* Ga1 Li2 Pd1 [F-43m, cubic], (110) surface plane, film thickness 8.5 Å: DFT-LDA (remark: doubtful: it includes the strain energy of another functional's geometry) surface energy 1.12 J/m²
* HfZr2SiO8 [I-4], Al substituting for Si, 1 in 4: DFT (r2SCAN) (remark: doubtful: it includes the strain energy of another functional's geometry) substitution energy 2.14 eV
* magnesium germanium arsenide [Pna2_1, orthorhombic], (010) surface plane, film thickness 4.2 Å: SCAN computed band gap 1.44 eV
* InGa3Sb4 [R3m], (11-20) surface, 11.2 Å film: DFT (PBE) ionization potential 4.51 eV
* Ni3 O6 S1 [R3, rhombohedral], neutral Ni vacancy defect (Vac_Ni) (site 2 of 3), 40 atoms/cell: DFT (PBE) mean outward shift of the defect site's first shell of neighbours 0.130 Å, largest shift of a host atom 0.180 Å
* sodium cuprate(III) [C2/m, monoclinic], (010) surface plane, film thickness 8.3 Å: DFT (r2SCAN) ionization potential 4.07 eV
* O4 S1 Te1 Zn6 [Cm, monoclinic]: DFT (PBE) mean electron effective mass 0.12 electron masses
* ilmenite-type zinc metatitanate [R-3, rhombohedral]: SevenNet-l3i5 (machine-learned potential) formation energy -2.38 eV per atom [measured: formation enthalpy = -309.1 kcal/mol, or -2.681 eV/atom (298 K)]
* FeNi2 [P2/m]: optB88-vdW net magnetic moment 1.29 μB per atom [measured: FeNi2 (alloy, Fm-3m): saturation moment per atom = 1.444 μB (2 K, SQUID)]
* zinc oxide [P4_2/mnm, tetragonal]: WC computed band gap 0.74 eV [measured: ZnO (P63mc): band gap = 3.3 eV (298 K)]
* Ag1 Au5 [C2/m, monoclinic], (110) surface plane, film thickness 10.9 Å: DFT (PBEsol) computed band gap 0.00 eV
* ordered Ga0.4Al0.6As [R3m, rhombohedral], (11-20) surface plane, film thickness 8.1 Å: LAK ionization potential 5.52 eV
* antifluorite lithium oxide: SCAN computed widest gap near the Fermi level 5.661 eV, computed gap between filled and empty levels 5.661 eV [measured: band gap = 8.0 eV (single crystal)]
* β-MoNi4, (001) surface plane, film thickness 3.5 Å: DFT-LDA density of states within about 0.2 eV of the Fermi level 1.339 states/eV per atom
* MgCd2ZnO4 [R3m], neutral Cd-on-Zn antisite, 32-atom cell, from the pure elements: DFT (PBEsol) formation energy 0.86 eV
* Ge3 Ni1 Pd3 Pt2 [Pm, monoclinic]: WC density of states within about 0.4 eV of the Fermi level 0.276 states/eV per atom